| crystal | space group | system | expt. | method | remark | calculated band-gap energy [eV] |
|---|---|---|---|---|---|---|
| ilmenite cadmium metastannate | R-3 | - | band gap = 3.07 eV (ilmenite) | HSE06@PBE | - | 2.70 |
| lithium indium oxide (LiInO2) | I41/amd | - | band gap = 4.0 eV (tetragonal, powder, UV-vis diffuse reflectance) | HSE06@PBE | - | 3.32 |
| wurtzite magnesium telluride | - | - | band gap = 3.49 eV (β, wurtzite, direct) | HSE06 | - | 3.24 |
| AsGaInP(11-20) slab | R3m | 8.3 Å film | - | LDA | - | 1.05 |
| lead tin oxide (PbSnO2) | R3m | (11-20) surface plane, 5.7 Å film | - | LDA | - | 0.91 |
| Ti2GaAl | Pmmm | - | - | r²SCAN | - | 0.00 |
| magnesium mercury zinc selenide (Mg2HgZnSe4) | Cm | - | - | HSE06@PBE | - | 1.92 |
| AsCrP(1 0 0) slab | C2/m | 7.3 Å film | - | r²SCAN | doubtful | 0.00 |
| magnesium tin zinc oxide (Mg2SnZnO4) | I4mm | (1 1 0) surface plane, 6.5 Å film | - | PBE | - | 1.90 |
| HgZnSe2 | P3m1 | (11-20) surface, 4.1 Å film | - | HSE06 | - | 2.88 |
| intermetallic RuAl2(1 1 0) slab | I4/mmm | 4.4 Å film | bulk RuAl2 (Fddd): band gap = 0.3 eV (polycrystal, 95% dense, Arrhenius fit of resistivity above 500 K) | SCAN | - | 0.00 |
| ordered W0.5Mo0.5Se2 | Pmmn | 2D slab, 1 layer | W0.5Mo0.5Se2 (monolayer, P63/mmc): optical gap = 1.65 eV (monolayer, 12 K, photoluminescence) | PBE+D3(BJ) | - | 1.52 |
| GeSb2Se2Te2 | R3m | - | - | HSE06 | - | 0.49 |
| CaBr2 | - | (001) film, about 11 Å thick, with Sn for the outermost Ca | - | LDA | - | 2.80 |
| KLiTaNbO6 | F-43m | - | - | HSE06 | - | 3.27 |
| α-GeSe | Pnma | sheet, 2 layers | GeSe (Pnma): band gap = 1.26 eV (nanostructure, 4 layers, diffuse reflectance) | HSE06@PBE | - | 1.48 |
| ordered Ta0.4Nb0.6N(0 1 0) slab | Amm2 | 14.8 Å film | - | WC | - | 0.00 |
| cuprite copper(I) oxide(1 1 1) slab | - | 4.9 Å film | bulk Cu2O (Pn-3m): band gap = 2.2 eV (direct) | HSE03 | - | 1.77 |
| rock-salt yttrium monoselenide | - | - | band gap = 0 eV (a metal, no gap) | WC | - | 0.00 |
| cubic tantalum monocarbide(0 0 1) slab | - | 4.5 Å film | - | r²SCAN | - | 0.00 |
| GeI3Na | P21/m | 2D slab, 2 layers | - | PBE+D3(BJ) | - | 2.61 |
| fluorite CdF2 | Fm-3m | (111) surface, 9.5 Å film | bulk CdF2 (Fm-3m): band gap = 8.0 eV (approximate) | HSE06@PBE | - | 5.12 |
| PbSnSSe | R3m | (11-20) surface, 4.3 Å film | - | PBE0@PBE | - | 2.63 |
| Cd5MgS5Se(10-10) slab | P31m | 6.2 Å film | - | PBEsol | - | 2.17 |
| GeSeSn2Te2(0 1 0) slab | P21/m | 6.5 Å film | - | HSE06@PBE | - | 0.95 |
| Cd3SeS2 | Imm2 | (100) surface, 6.3 Å film | - | HSE06@PBE | - | 2.52 |
| Mo2O12TeW | Imm2 | - | - | PBE | - | 1.23 |
| InGaAl2O6 | R3 | - | - | PBE | - | 2.98 |
| lithium fluoride (LiF) | Fm-3m | - | band gap = 13.7 eV (rock salt, mostly low-temperature values) | HSE06+D3(BJ) | - | 11.56 |
| Pt2S7SeSn2 | Cm | - | - | optB88-vdW | - | 1.00 |
| antiperovskite Ca3PbO | Pm-3m | - | - | LAK | - | 0.00 |
| sodium sulphide (Na2S) | Fm-3m | (1 1 0) surface plane, 15.8 Å film | - | PBE+D3(BJ) | - | 2.39 |